Formula  Symmetry  Method  Remark  Highest-frequency Γ mode without LO–TO splitting [cm⁻¹]  experiment
Ti2SiGe  No. 10  r2SCAN  without LO-TO splitting  350  -
chalcopyrite AgGaSe2  -  r2SCAN  without LO-TO splitting  240  highest zone-centre phonon 252.1 cm⁻¹ (polarised infrared spectroscopy)
hafnium zirconium selenide (HfZrSe4)  No. 12  PET-OMat-S+D3(BJ) (machine-learned potential)  without LO-TO splitting  245  -
lead ruthenium tin oxide (Pb2RuSnO6)  No. 123  MACE-MPA-0 (machine-learned potential)  without LO-TO splitting  704  -